We ran HSEsol on Mg₂Si (dimagnesium silicide) in Fm-3m and found that its ΔHf is -0.19 eV per atom. In experiments on it, the formation enthalpy is -67 kJ/mol.

When Sr₂PtAs₂ in C2/m is calculated with DFT (r2SCAN), the ΔHf is -1.17 eV per atom.

We ran r²SCAN+rVV10 on La₃ZnO in Pm-3m and found that its ΔHf is -1.37 eV per atom.

When Y3NiGe2 in Pnma is calculated with DFT (PBEsol), the ΔHf is -0.86 eV per atom.